{"compound": "alpha-TiCl3", "system": "freestanding sheet, 2 monolayers", "method": "r²SCAN+rVV10", "maximum site-projected spin moment [Bohr magnetons]": 0.879}
{"compound": "CrVO4-III", "method": "PBE", "maximum site-projected spin moment [Bohr magnetons]": 2.302, "experiment": "ordered moment 2.1 μB (CrVO4 type, for Cr, neutron diffraction)"}
{"compound": "InGaAl4N6", "space_group": "P3m1", "system": "neutral N vacancy (site 1 of 6), 36-atom cell", "method": "PBE", "maximum site-projected spin moment [Bohr magnetons]": 0.089}
{"compound": "NdPt3", "space_group": "Pm-3m", "system": "(111) surface, 4.7 Å film", "method": "LDA", "maximum site-projected spin moment [Bohr magnetons]": 3.097}
{"compound": "Cu2FeSnSe4", "space_group": "I-42m", "system": "neutral Sn vacancy, 32-atom cell", "method": "HSE06", "maximum site-projected spin moment [Bohr magnetons]": 3.668}
{"compound": "AlSb", "space_group": "P3m1", "system": "Al_{Sb}^{0} defect, biaxially strained by +1% in the (0001) plane, cell of 36 atoms", "method": "PBE+D3", "maximum site-projected spin moment [Bohr magnetons]": 0.000}
{"compound": "MnBi2Te4", "space_group": "R-3m", "method": "TPSS", "maximum site-projected spin moment [Bohr magnetons]": 4.188, "experiment": "ordered moment 4.04 μB (for Mn, 10 K, neutron powder diffraction)"}
{"compound": "Ti2NbVO8", "space_group": "P1", "method": "revPBE", "remark": "doubtful: the moment doesn't fit the electron count, so bands are partly filled on this k-mesh", "maximum site-projected spin moment [Bohr magnetons]": 1.427}
{"compound": "Mn2V2O7", "space_group": "C2/m", "method": "r²SCAN+rVV10", "maximum site-projected spin moment [Bohr magnetons]": 3.828, "experiment": "Mn2V2O7 (alpha, triclinic, P-1): ordered moment 5.19 μB (single crystal, for Mn, 4 K, single-crystal neutron diffraction refinement)"}
{"compound": "LiMnF3", "space_group": "P6_322", "method": "PBE", "remark": "not the ground state", "maximum site-projected spin moment [Bohr magnetons]": 4.247}
{"compound": "ScBi2AlO6", "space_group": "R3", "system": "Cd_{Bi} defect (site 1 of 2), Cd doping level: 25%", "method": "PBEsol", "maximum site-projected spin moment [Bohr magnetons]": 0.181}
{"compound": "spinel Co2AlO4", "method": "HSE03", "maximum site-projected spin moment [Bohr magnetons]": 2.922}
{"compound": "BaSrTi2O6", "space_group": "Amm2", "system": "N substituting for O (site 4 of 4), 8.33% N", "method": "PBEsol", "remark": "doubtful", "maximum site-projected spin moment [Bohr magnetons]": 0.458}
{"compound": "Pb6Zr3Ti3O17Cl", "space_group": "Cm", "method": "PBEsol", "remark": "doubtful", "maximum site-projected spin moment [Bohr magnetons]": 0.058}
{"compound": "hexagonal Gd2O3 (0001)", "space_group": "P-3m1", "system": "5.8 Å thick", "method": "LDA", "maximum site-projected spin moment [Bohr magnetons]": 6.775}
{"compound": "NaFeO2", "space_group": "P4_12_12", "method": "PBEsol", "maximum site-projected spin moment [Bohr magnetons]": 3.442, "experiment": "NaFeO2 (β, Pna21): ordered moment 4.2 μB (for Fe, 290 K)"}
{"compound": "Li2CuMo2O8", "space_group": "P-1", "method": "PBE0", "maximum site-projected spin moment [Bohr magnetons]": 0.754}
{"compound": "Ba2LaRuO6", "space_group": "R-3", "method": "PBEsol", "maximum site-projected spin moment [Bohr magnetons]": 1.952, "experiment": "Ba2LaRuO6 (P-1): ordered moment 1.96 μB (powder, for Ru, neutron diffraction)"}
{"compound": "ordered BaZr0.5Ti0.5O3", "space_group": "Fm-3m", "system": "V_{Ba}^{0} defect, cell size N_atoms = 40", "method": "PBE", "maximum site-projected spin moment [Bohr magnetons]": 0.000}
{"compound": "Ni20B6Sn3", "space_group": "Fm-3m", "system": "V_{Ni}^{0} defect (3-fold site), cell size N_atoms = 29", "method": "PBEsol", "maximum site-projected spin moment [Bohr magnetons]": 0.000}
{"compound": "marcasite-type FeSe2", "space_group": "Pnnm", "system": "neutral Se interstitial, 24-atom cell", "method": "r2SCAN", "maximum site-projected spin moment [Bohr magnetons]": 1.702}
{"compound": "Li2MnF6", "space_group": "P4_2/mnm", "method": "PBE+U", "maximum site-projected spin moment [Bohr magnetons]": 2.925}
{"compound": "LiCo2O4", "space_group": "P2/m", "method": "PBE", "maximum site-projected spin moment [Bohr magnetons]": 0.442}
{"compound": "CdCl2-type CoCl2", "space_group": "R-3m", "method": "LDA", "maximum site-projected spin moment [Bohr magnetons]": 2.463, "experiment": "ordered moment 3.1 μB (rhombohedral, for Co, neutron diffraction)"}
{"compound": "Cs2PtCl3F3", "space_group": "Fmm2", "system": "neutral Cl-on-Pt antisite, 36-atom cell", "method": "PBEsol", "remark": "doubtful: the cell's symmetry or starting geometry may have kept it from a lower structure", "maximum site-projected spin moment [Bohr magnetons]": 0.315}
{"compound": "CuCrS2 (11-20)", "space_group": "R3m", "system": "3.5 Å thick", "method": "PBEsol", "maximum site-projected spin moment [Bohr magnetons]": 2.832}
{"compound": "ordered MgSn0.5Si0.5N2", "space_group": "C2", "system": "Mg_{Si}^{0} defect, cell size N_atoms = 32", "method": "PBEsol", "maximum site-projected spin moment [Bohr magnetons]": 0.284}
{"compound": "Pb2ZrTiO6", "space_group": "Pmm2", "system": "P substituting for O (next to 2 Zr), 8.33% P", "method": "MS2", "maximum site-projected spin moment [Bohr magnetons]": 0.291}
{"compound": "weberite-type Na2NiAlF7", "method": "PBEsol", "maximum site-projected spin moment [Bohr magnetons]": 1.649, "experiment": "Na2NiAlF7 (phase not stated): ordered moment 1.1 μB (for Ni, 4.2 K, neutron diffraction)"}
{"compound": "CuSeO4", "space_group": "Cmcm", "method": "PBE", "maximum site-projected spin moment [Bohr magnetons]": 0.775, "experiment": "CuSeO4 (Pnma): ordered moment 0.9 μB (for Cu, give or take 0.1, at 7.2 K, by neutron diffraction, on a powder)"}
{"compound": "VCr2AlO6", "space_group": "R3", "method": "PBE+U", "remark": "not the ground state", "maximum site-projected spin moment [Bohr magnetons]": 2.989}
{"compound": "GeSiN2O", "space_group": "Cm", "system": "neutral Ge vacancy, 30-atom cell", "method": "PBE", "remark": "doubtful", "maximum site-projected spin moment [Bohr magnetons]": 0.658}